Simulation summary

KNa2InCl6 in R-3, no. 148; PET-OMAD-S+D3(BJ) (machine-learned potential); G_VRH 10.79 GPa; Young's modulus (Voigt–Reuss–Hill average) 28.00 GPa; elastic stiffness coefficient c11 34.76 GPa; elastic stiffness coefficient c12 17.73 GPa; elastic stiffness coefficient c13 15.28 GPa; elastic stiffness coefficient c33 42.28 GPa
PtCuAl2 in I-4m2, no. 119; EAM (force field); G_VRH 47.68 GPa; Young's modulus (Voigt–Reuss–Hill average) 128.9 GPa; elastic stiffness coefficient c11 192.3 GPa; elastic stiffness coefficient c12 124.3 GPa; elastic stiffness coefficient c13 124.8 GPa; elastic stiffness coefficient c33 172.3 GPa
MgTl2S4 in R-3m, no. 166; rVV10; G_VRH 13.84 GPa; Young's modulus (Voigt–Reuss–Hill average) 36.88 GPa; elastic stiffness coefficient c11 65.67 GPa; elastic stiffness coefficient c12 32.40 GPa; elastic stiffness coefficient c13 18.99 GPa; elastic stiffness coefficient c33 60.70 GPa
TlBiCl6 in P312, no. 149; SevenNet-0+D3(BJ) (machine-learned potential); G_VRH 4.94 GPa; Young's modulus (Voigt–Reuss–Hill average) 13.00 GPa; elastic stiffness coefficient c11 24.99 GPa; elastic stiffness coefficient c12 12.41 GPa; elastic stiffness coefficient c13 4.04 GPa; elastic stiffness coefficient c33 18.66 GPa
Y3InAg2 in P-3m1, no. 164; PET-OMAD-S (machine-learned potential); G_VRH 24.24 GPa; Young's modulus (Voigt–Reuss–Hill average) 64.80 GPa; highest Γ-point phonon frequency of the simulation cell 166.7 1/cm; mixing enthalpy with respect to Pm-3m YAg and Pm-3m YIn -4.663 meV/atom; Poisson's ratio (Voigt–Reuss–Hill average) 0.337; longitudinal acoustic velocity (polycrystalline average) 3.771 km/s
Ga2AsP in Cm; GGA-PBEsol; G_VRH 47.16 GPa; Young's modulus (Voigt–Reuss–Hill average) 117.4 GPa; highest Γ-point phonon frequency of the simulation cell 350.4 1/cm; mixing enthalpy with respect to P63mc GaAs and P63mc GaP 8.328 meV/atom; Poisson's ratio (Voigt–Reuss–Hill average) 0.245; empirically predicted hardness H_V 7.121 GPa
Nb2HfC3 in Immm, no. 71; PET-MAD-S 1.6 (machine-learned potential); G_VRH 184.0 GPa; Young's modulus (Voigt–Reuss–Hill average) 448.8 GPa; Poisson's ratio (Voigt–Reuss–Hill average) 0.220; longitudinal acoustic velocity (polycrystalline average) 7.309 km/s; transverse acoustic velocity v_T in polycrystalline form 4.380 km/s; Debye temperature Θ_D from the average sound velocity 638.2 K
VMoC in P31m, no. 157; PET-OMat-S (machine-learned potential); G_VRH 127.4 GPa; Young's modulus (Voigt–Reuss–Hill average) 329.2 GPa; elastic stiffness coefficient c11 422.4 GPa; elastic stiffness coefficient c12 178.3 GPa; elastic stiffness coefficient c13 191.2 GPa; elastic stiffness coefficient c33 407.4 GPa
Hg4SSeTe2 in Amm2, no. 38; PET-OMat-S (machine-learned potential); G_VRH 12.87 GPa; Young's modulus (Voigt–Reuss–Hill average) 34.72 GPa; Poisson's ratio (Voigt–Reuss–Hill average) 0.349; longitudinal acoustic velocity (polycrystalline average) 2.738 km/s; transverse acoustic velocity v_T in polycrystalline form 1.319 km/s; Debye temperature Θ_D from the average sound velocity 137.9 K
ZrGeO4 in I41/amd, no. 141; rigid-ion Morse (force field); G_VRH 73.31 GPa; Young's modulus (Voigt–Reuss–Hill average) 199.1 GPa; elastic stiffness coefficient c11 426.7 GPa; elastic stiffness coefficient c12 164.9 GPa; elastic stiffness coefficient c13 132.4 GPa; elastic stiffness coefficient c33 394.0 GPa
Sc3AlO in Cmmm, no. 65; MACE-MPA-0 (machine-learned potential); G_VRH 54.97 GPa; Young's modulus (Voigt–Reuss–Hill average) 135.5 GPa; Poisson's ratio (Voigt–Reuss–Hill average) 0.233; longitudinal acoustic velocity (polycrystalline average) 6.766 km/s; transverse acoustic velocity v_T in polycrystalline form 3.993 km/s; Debye temperature Θ_D from the average sound velocity 510.9 K
Rb2Li2ThO4 in C2/m, no. 12; GGA-PBEsol; G_VRH 22.20 GPa; Young's modulus (Voigt–Reuss–Hill average) 58.43 GPa; Poisson's ratio (Voigt–Reuss–Hill average) 0.316; longitudinal acoustic velocity (polycrystalline average) 3.964 km/s; transverse acoustic velocity v_T in polycrystalline form 2.056 km/s
Al3PAsSb in Cm, no. 8; GGA-PBEsol; G_VRH 36.98 GPa; Young's modulus (Voigt–Reuss–Hill average) 94.15 GPa; Poisson's ratio (Voigt–Reuss–Hill average) 0.273; empirically predicted hardness H_V 5.583 GPa; longitudinal acoustic velocity (polycrystalline average) 5.765 km/s
La4IrZn3 in P4/mmm, no. 123; PET-OMat-S (machine-learned potential); G_VRH 18.27 GPa; Young's modulus (Voigt–Reuss–Hill average) 49.36 GPa; elastic stiffness coefficient c11 86.07 GPa; elastic stiffness coefficient c12 38.33 GPa; elastic stiffness coefficient c13 43.38 GPa; elastic stiffness coefficient c33 74.71 GPa
CaZrRhAl in F-43m; GGA-PBEsol; G_VRH 43.87 GPa; Young's modulus (Voigt–Reuss–Hill average) 116.3 GPa; elastic stiffness coefficient c11 162.0 GPa; elastic stiffness coefficient c12 85.19 GPa; elastic stiffness coefficient c44 47.96 GPa
Ag3TiRh4 in P4/mmm, no. 123; PET-OMAD-S (machine-learned potential); G_VRH 75.51 GPa; Young's modulus (Voigt–Reuss–Hill average) 199.7 GPa; elastic stiffness coefficient c11 266.0 GPa; elastic stiffness coefficient c12 153.1 GPa; elastic stiffness coefficient c13 150.3 GPa; elastic stiffness coefficient c33 244.9 GPa
InGaB2Sb4 in Amm2, no. 38; GGA-PBEsol; G_VRH 32.95 GPa; Young's modulus (Voigt–Reuss–Hill average) 84.69 GPa; highest Γ-point phonon frequency of the simulation cell 505.2 1/cm; Poisson's ratio (Voigt–Reuss–Hill average) 0.285; empirically predicted hardness H_V 4.975 GPa; longitudinal acoustic velocity (polycrystalline average) 4.285 km/s
Ce2O2Te in P-3m1, no. 164; MACE-MPA-0 (machine-learned potential); G_VRH 46.81 GPa; Young's modulus (Voigt–Reuss–Hill average) 117.2 GPa; elastic stiffness coefficient c11 123.6 GPa; elastic stiffness coefficient c12 43.41 GPa; elastic stiffness coefficient c13 56.36 GPa; elastic stiffness coefficient c33 155.7 GPa
Mg2SeCl2 in P-3m1, no. 164; PET-OMAD-S+D3(BJ) (machine-learned potential); G_VRH 21.91 GPa; Young's modulus (Voigt–Reuss–Hill average) 54.73 GPa; elastic stiffness coefficient c11 95.70 GPa; elastic stiffness coefficient c12 26.35 GPa; elastic stiffness coefficient c13 15.36 GPa; elastic stiffness coefficient c33 45.85 GPa
Si4GeSn3 in Amm2, no. 38; LDA; G_VRH 43.22 GPa; Young's modulus (Voigt–Reuss–Hill average) 107.2 GPa; Poisson's ratio (Voigt–Reuss–Hill average) 0.240; empirically predicted hardness H_V 6.527 GPa; longitudinal acoustic velocity (polycrystalline average) 5.237 km/s; transverse acoustic velocity v_T in polycrystalline form 3.064 km/s
NbSiSb in P4/nmm, no. 129; PET-MAD-S 1.6 (machine-learned potential); G_VRH 96.22 GPa; Young's modulus (Voigt–Reuss–Hill average) 229.2 GPa; elastic stiffness coefficient c11 219.8 GPa; elastic stiffness coefficient c12 97.06 GPa; elastic stiffness coefficient c13 63.66 GPa; elastic stiffness coefficient c33 226.3 GPa
Ti5Ru in P4/mmm, no. 123; PET-MAD-S 1.6 (machine-learned potential); G_VRH 51.72 GPa; Young's modulus (Voigt–Reuss–Hill average) 133.3 GPa; elastic stiffness coefficient c11 211.0 GPa; elastic stiffness coefficient c12 41.34 GPa; elastic stiffness coefficient c13 79.22 GPa; elastic stiffness coefficient c33 131.8 GPa
Ba3SrSn8 in Pmn21, no. 31; PET-OMAD-S (machine-learned potential); G_VRH 13.43 GPa; Young's modulus (Voigt–Reuss–Hill average) 33.96 GPa; highest Γ-point phonon frequency of the simulation cell 178.2 1/cm; mixing enthalpy with respect to Pnma BaSn2 and Pnma SrSn2 -3.690 meV/atom; Poisson's ratio (Voigt–Reuss–Hill average) 0.264; longitudinal acoustic velocity (polycrystalline average) 2.662 km/s
TaS2H in R3m; PET-OMAD-S+D3(BJ) (machine-learned potential); G_VRH 42.47 GPa; Young's modulus (Voigt–Reuss–Hill average) 105.7 GPa; elastic stiffness coefficient c11 237.7 GPa; elastic stiffness coefficient c12 70.84 GPa; elastic stiffness coefficient c13 16.89 GPa; elastic stiffness coefficient c33 68.74 GPa
PdRh2 in I4/mmm; PET-OMat-S (machine-learned potential); G_VRH 98.40 GPa; Young's modulus (Voigt–Reuss–Hill average) 255.4 GPa; elastic stiffness coefficient c11 357.1 GPa; elastic stiffness coefficient c12 118.9 GPa; elastic stiffness coefficient c13 163.2 GPa; elastic stiffness coefficient c33 289.8 GPa
PdAg2Br6 in P-31m, no. 162; GGA-PBEsol; G_VRH 10.85 GPa; Young's modulus (Voigt–Reuss–Hill average) 30.50 GPa; elastic stiffness coefficient c11 67.95 GPa; elastic stiffness coefficient c12 43.85 GPa; elastic stiffness coefficient c13 47.69 GPa; elastic stiffness coefficient c33 72.40 GPa
TlAlCl2F4 in C2/m, no. 12; PET-MAD-S 1.6 (machine-learned potential); G_VRH 25.34 GPa; Young's modulus (Voigt–Reuss–Hill average) 60.81 GPa; Poisson's ratio (Voigt–Reuss–Hill average) 0.200; longitudinal acoustic velocity (polycrystalline average) 3.693 km/s; transverse acoustic velocity v_T in polycrystalline form 2.261 km/s; Debye temperature Θ_D from the average sound velocity 295.9 K
AgCd2AlSe4 in I-42m, no. 121; PET-MAD-S 1.6 (machine-learned potential); G_VRH 16.48 GPa; Young's modulus (Voigt–Reuss–Hill average) 44.64 GPa; elastic stiffness coefficient c11 65.88 GPa; elastic stiffness coefficient c12 44.33 GPa; elastic stiffness coefficient c13 44.83 GPa; elastic stiffness coefficient c33 61.29 GPa
MgLaPt2Al2 in P-3m1, no. 164; MACE-MPA-0 (machine-learned potential); G_VRH 34.70 GPa; Young's modulus (Voigt–Reuss–Hill average) 91.65 GPa; elastic stiffness coefficient c11 162.6 GPa; elastic stiffness coefficient c12 84.47 GPa; elastic stiffness coefficient c13 47.16 GPa; elastic stiffness coefficient c33 111.7 GPa
Li2AcBSe2S2 in Fmm2; PET-OMat-S+D3(BJ) (machine-learned potential); G_VRH 30.42 GPa; Young's modulus (Voigt–Reuss–Hill average) 78.53 GPa; highest Γ-point phonon frequency of the simulation cell 658.0 1/cm; mixing enthalpy with respect to I-42m Li2AcBS4 and I-42m Li2AcBSe4 0.020 meV/atom; Poisson's ratio (Voigt–Reuss–Hill average) 0.291; longitudinal acoustic velocity (polycrystalline average) 4.492 km/s
GaN in P42/mnm, no. 136; GGA-PBEsol; G_VRH 88.41 GPa; Young's modulus (Voigt–Reuss–Hill average) 227.1 GPa; E − E_WZ 57.11 meV/atom; Poisson's ratio (Voigt–Reuss–Hill average) 0.284; empirically predicted hardness H_V 13.35 GPa [experiment: GaN (P63mc): Young's modulus = 308 GPa (single crystal), Poisson's ratio = 0.255 (isotropic average of measured elastic constants), Vickers hardness = 12 GPa; GaN (wurtzite, P63mc): shear modulus = 121 GPa (single crystal, indentation)]
Ta2WTi in F-43m, no. 216; EAM (force field); G_VRH 77.46 GPa; Young's modulus (Voigt–Reuss–Hill average) 204.4 GPa; elastic stiffness coefficient c11 255.2 GPa; elastic stiffness coefficient c12 154.9 GPa; elastic stiffness coefficient c44 103.7 GPa; Poisson's ratio (Voigt–Reuss–Hill average) 0.319